Computed values

We ran GLLB-SC on HfSn2S6 (P-3m1) (-1% biaxial strain in the (0001) plane) and found that its hole effective mass (harmonic mean over directions) is 0.452 m_e.

We ran PBEsol on WZr2 (Cmmm) and found that its near-Fermi-level density of states (DOS, window half-width ≈ 0.2 eV) is 1.328 states/eV per atom.

We ran HSE06 on BiSb (P63mc) and found that its calculated energy gap is 0.0 eV.

When cubic InN is calculated with PBEsol, the crystal density is 6.936 g/cm3, the mean nearest-neighbour distance is 2.156 Å, the a is 4.978 Å and the closest interatomic contact involving indium is 2.156 Å. Measurements on it find a density of 6.97 g/cm³ (cubic, X-ray) and a = 4.98 Å (3C, 298 K).

We ran PBEsol on Ga2InScSe6 (R3) and found that its cell volume per atom is 23 Å^3/atom.

When In2Fe3 (R-3m) (+0.5% biaxial strain in the (0001) plane) is calculated with PBEsol, the near-Fermi-level density of states (DOS, window half-width ≈ 0.2 eV) is 0.861 states/eV per atom, the spin polarization near the Fermi level is -48.77 %, the maximum local spin moment is 2.044 Bohr magnetons, the strain-induced change in total energy is 0.579 meV per atom and the average of the two in-plane principal stresses (tension taken as positive) is 1.296 GPa.

We ran r2SCAN on ordered Cd0.6Zn0.4S0.6Se0.4 (Cm) (+1.5% uniaxial strain along [001]) and found that its hole effective mass (harmonic mean over directions) is 0.333 m_e, its strain-induced change in total energy is 1.272 meV per atom and its uniaxial normal stress (compression negative) is 1.260 GPa.

We ran LDA on Sn2Ge5Pb (R3m) and found that its calculated energy gap is 0.0 eV.

We ran PBE+D3(BJ) on δ-GaSe and found that its calculated energy gap is 0.8 eV. When GaSe (P63mc) is measured, the band gap is 3.5 eV (film, 1 layer, 77 K, scanning tunnelling spectroscopy).

We ran SevenNet-0 (machine-learned potential) on WNb3Se8 (Imm2) (remark: doubtful: it includes the strain energy of another functional's geometry) and found that its heat of formation is -0.8 eV/atom.

When ordered Ta0.5Nb0.5VO5 (Amm2) (+1% biaxial strain in the (001) plane) is calculated with PW91 (remark: doubtful), the electron effective mass is 1.11 m_e.

We ran PBEsol on ordered PbZr0.5Ti0.5O3 (P4mm) and found that its incompressibility is 113 GPa. In experiments on PbZr0.5Ti0.5O3 (alloy), the bulk modulus is 76 GPa (ceramic, sample possibly porous).

We ran PBEsol on ordered CuIn0.25Ga0.75O2 (P-3m1) (+0.75% shear strain between [11-20] and [0001]) and found that its mean nearest-neighbour distance is 1.886 Å, its d_min(O–first shell) is 1.830 Å and its distance from oxygen to the furthest atom in its first coordination sphere is 2.017 Å.

We ran PBEsol on ordered Ta0.5Nb0.5C (P4/mmm) and found that its θD^el is 640.2 K.

We ran PBE on NbCrN2 (P3m1) and found that its near-Fermi-level density of states (DOS, window half-width ≈ 0.2 eV) is 0.523 states/eV per atom, its average band velocity magnitude at EF is 3.370 10⁵ m/s, its spin polarization near the Fermi level is -5.73 % and its maximum local spin moment is 1.656 Bohr magnetons.

We ran RPBE on PtPdCl8 (Imm2) and found that its heat of formation is -0.4 eV/atom.